Calculated properties

A sheet of LaLuGeI2 was studied in GGA-PBE, where its hole eff. mass (directional harmonic avg.) equals 0.459 m_0.
Within GGA-PBE, Cu6InSn [P4/mmm] (biaxially strained by +1% in the (001) plane, cell otherwise fixed) is found to have an average DOS within approximately ±0.2 eV of the Fermi level of 0.309 states/eV per atom and an average in-plane stress (σxx + σyy)/2 (tensile > 0) of 2.285 GPa.
Within GW (G0W0@PBE), PbTiO3 [P4mm] (+1.2% biaxial strain in the (001) plane) is found to have a calculated energy band gap of 3.04 eV.
HgTe6Zn5 [Cm] (biaxially strained by -2% in the (100) plane) was studied in Stillinger-Weber (force field), where its mean atomic volume equals 28.5 A^3/atom.
Within r²SCAN, A15 PtTi3 (-1.5% strain applied along the [111] axis) is found to have an average DOS within approximately ±0.2 eV of the Fermi level of 1.152 states/eV per atom.
Within GGA-PBE, PbSSnTe [Pmm2] (biaxially strained by +3% in the (001) plane) is found to have a mean atomic volume of 33.1 A^3/atom.
Within r2SCAN+D3(BJ), skippenite (Bi2Se2Te) [R-3m] (+1.6% strain applied along the [11-20] axis) is found to have a calculated minimum direct energy gap of 0.761 eV. In the lab, unstrained Bi2Se2Te (alloy, R-3m) shows a band gap of 0.25 eV (ARPES at 10-80 K).
α-AlO4P ([1-100]–[11-20] shear strain: +3.6%) was studied in GGA-PBE, where its avg. NN distance rNN equals 1.574 angstrom, its min. P–1NN distance equals 1.538 angstrom and its maximum first-shell P–neighbour separation r_max equals 1.541 angstrom.
2H-SiC [P63mc] (-0.5% uniaxial strain along [0001]) was studied in non-SCC DFTB (tight binding) (remark: without LO-TO splitting), where its maximum zone-center phonon frequency (no LO-TO splitting) equals 810 cm-1. In the lab, unstrained SiC (3-layer polytype, F-43m) shows a highest zone-centre phonon of 795 cm⁻¹ (Raman).
Within GGA-PBEsol, Ni4GeSi3 [P21] (at 2 GPa) is found to have a mean atomic volume of 12.0 A^3/atom.
AlGa5N6 [P3m1] (+0.5% strain applied along the [11-20] axis) was studied in PBE0@PBE, where its calculated energy band gap equals 4.11 eV.
Within GGA-PBE, LuTe2Tl [R-3m] (constrained to the TlSbTe2 lattice) (remark: without LO-TO splitting) is found to have a maximum zone-center phonon frequency (no LO-TO splitting) of 125 cm-1.